Simulation summary

r²SCAN+U gives BaCoO2 (P3121) a maximum local moment m_max of 2.38 μ_B, a saturation magnetization of 0.00 T and a ferromagnetic stabilization energy relative to the lowest competing magnetic order of -74 meV per magnetic atom.
r2SCAN predicts that orthorhombic dicobalt phosphide has a maximum local moment m_max of 1.23 μ_B, a saturation magnetization of 0.00 T, a magnitude of the spin polarization at the Fermi level of 0.00 % and a ferromagnetic stabilization energy relative to the lowest competing magnetic order of -29 meV per magnetic atom.
r2SCAN gives cobalt metaphosphate (CoP2O6) (C2/c) a maximum local moment m_max of 2.60 μ_B, a saturation magnetization of 0.00 T and a ferromagnetic stabilization energy relative to the lowest competing magnetic order of -13 meV per magnetic atom.
r2SCAN predicts that NaReF6 (P42/mcm) (remark: the magnetic order is undecided) has a maximum local moment m_max of 0.91 μ_B, a saturation magnetization of 0.00 T and a ferromagnetic stabilization energy relative to the lowest competing magnetic order of -1 meV per magnetic atom.
r²SCAN+U predicts that Ca3FeGe2O8 (Pmc21) (remark: the magnetic order is undecided) has a maximum local moment m_max of 3.48 μ_B, a saturation magnetization of 0.25 T and a ferromagnetic stabilization energy relative to the lowest competing magnetic order of -1 meV per magnetic atom.
r2SCAN gives K2V3O8 (P4bm) (remark: the magnetic order is undecided) a maximum local moment m_max of 0.61 μ_B, a saturation magnetization of 0.06 T and a ferromagnetic stabilization energy relative to the lowest competing magnetic order of 0.0 meV per magnetic atom. In experiments on K2V3O8 (P4bm), the ordered moment is 0.72 μB (single crystal, for V, 1.6 K, single-crystal neutron diffraction).
r2SCAN predicts that Sc4CoPd3 (Im-3m) has a maximum local moment m_max of 1.59 μ_B, a saturation magnetization of 0.09 T, a magnitude of the spin polarization at the Fermi level of 17 % and a ferromagnetic stabilization energy relative to the lowest competing magnetic order of 14 meV per magnetic atom.
r²SCAN+U predicts that Ba2CoO4 (P21/c) has a maximum local moment m_max of 2.94 μ_B, a saturation magnetization of 0.00 T and a ferromagnetic stabilization energy relative to the lowest competing magnetic order of -9 meV per magnetic atom. In experiments on it, the ordered moment is 2.69 μB (monoclinic, single crystal, for Co, 5 K, single-crystal neutron diffraction).
HSE06 gives RbPt4O8 (R-3m) (remark: the magnetic order is undecided) a maximum local moment m_max of 0.18 μ_B, a saturation magnetization of 0.05 T and a ferromagnetic stabilization energy relative to the lowest competing magnetic order of 0.0 meV per magnetic atom.
r²SCAN+rVV10 predicts that Zr3C2 (R-3m) has a maximum local moment m_max of 0.09 μ_B, a saturation magnetization of 0.00 T, a magnitude of the spin polarization at the Fermi level of 0.00 % and a ferromagnetic stabilization energy relative to the lowest competing magnetic order of -12 meV per magnetic atom.
r2SCAN gives Ti4O3N (Pm-3m) a maximum local moment m_max of 0.73 μ_B, a saturation magnetization of 0.04 T and a magnitude of the spin polarization at the Fermi level of 1 %.
r2SCAN predicts that UWO5 (P2221) has a maximum local moment m_max of 1.29 μ_B, a saturation magnetization of 0.00 T and a ferromagnetic stabilization energy relative to the lowest competing magnetic order of -31 meV per magnetic atom.
r2SCAN predicts that Mn2Co4NiSiB2 (P4/mbm) has a maximum local moment m_max of 3.44 μ_B, a saturation magnetization of 1.16 T, a magnitude of the spin polarization at the Fermi level of 47 % and a ferromagnetic stabilization energy relative to the lowest competing magnetic order of 47 meV per magnetic atom.
r²SCANh gives FeVSbO6 (P42nm) a maximum local moment m_max of 4.00 μ_B, a saturation magnetization of 0.00 T and a ferromagnetic stabilization energy relative to the lowest competing magnetic order of -28 meV per magnetic atom.
r2SCAN gives Sc2Al (P63/mmc) a maximum local moment m_max of 0.31 μ_B, a saturation magnetization of 0.14 T, a magnitude of the spin polarization at the Fermi level of 53 % and a ferromagnetic stabilization energy relative to the lowest competing magnetic order of 8 meV per magnetic atom.
HSEsol gives Ag5In2Cl12 (C2/m) a maximum local moment m_max of 0.16 μ_B and a saturation magnetization of 0.01 T.
r2SCAN gives MnPd4 (I4/m) a maximum local moment m_max of 4.21 μ_B, a saturation magnetization of 0.00 T, a magnitude of the spin polarization at the Fermi level of 0.00 % and a ferromagnetic stabilization energy relative to the lowest competing magnetic order of -38 meV per magnetic atom.
r2SCAN gives Fe5Co6Al (Immm) a maximum local moment m_max of 3.10 μ_B, a saturation magnetization of 2.10 T, a magnitude of the spin polarization at the Fermi level of 47 % and a ferromagnetic stabilization energy relative to the lowest competing magnetic order of 194 meV per magnetic atom.
r²SCAN+rVV10 predicts that NbNi8 (I4/mmm) has a maximum local moment m_max of 0.44 μ_B, a saturation magnetization of 0.29 T, a magnitude of the spin polarization at the Fermi level of 68 % and a ferromagnetic stabilization energy relative to the lowest competing magnetic order of 11 meV per magnetic atom.
r²SCAN+rVV10 gives β-Ti3Au (Pm-3n) (remark: the magnetic order is undecided) a maximum local moment m_max of 0.27 μ_B, a saturation magnetization of 0.00 T, a magnitude of the spin polarization at the Fermi level of 0.00 % and a ferromagnetic stabilization energy relative to the lowest competing magnetic order of -3 meV per magnetic atom.
r2SCAN gives CsCl-type YbPd (remark: the magnetic order is undecided) a maximum local moment m_max of 0.30 μ_B, a saturation magnetization of 0.00 T, a magnitude of the spin polarization at the Fermi level of 0.00 % and a ferromagnetic stabilization energy relative to the lowest competing magnetic order of -4 meV per magnetic atom.
r2SCAN gives CaGd2Te4 (P2/m) a maximum local moment m_max of 7.03 μ_B, a saturation magnetization of 0.00 T and a ferromagnetic stabilization energy relative to the lowest competing magnetic order of -1 meV per magnetic atom.
r2SCAN gives NiAs-type chromium antimonide (P63/mmc) a maximum local moment m_max of 3.24 μ_B, a saturation magnetization of 0.00 T, a magnitude of the spin polarization at the Fermi level of 0.00 % and a ferromagnetic stabilization energy relative to the lowest competing magnetic order of -80 meV per magnetic atom. In the lab, CrSb (P63/mmc) shows an ordered moment of 2.84 μB (for Cr, 290 K).
r2SCAN gives Fe2NiB (Pnma) a maximum local moment m_max of 2.51 μ_B, a saturation magnetization of 1.55 T, a magnitude of the spin polarization at the Fermi level of 36 % and a ferromagnetic stabilization energy relative to the lowest competing magnetic order of 109 meV per magnetic atom.